First-principles data

Formula & Space group & Method & Mean atomic volume [Å^3/atom] & experimental value \\
\hline
Rb2SeSO5 & P1, #1 & HSE06 & 22 & - \\
Cu2ZnSnS4 & I-42m & PBEsol & 19 & Cu2ZnSnS4 (I-4): volume = 20.02 Å³/atom (293 K, diffraction) \\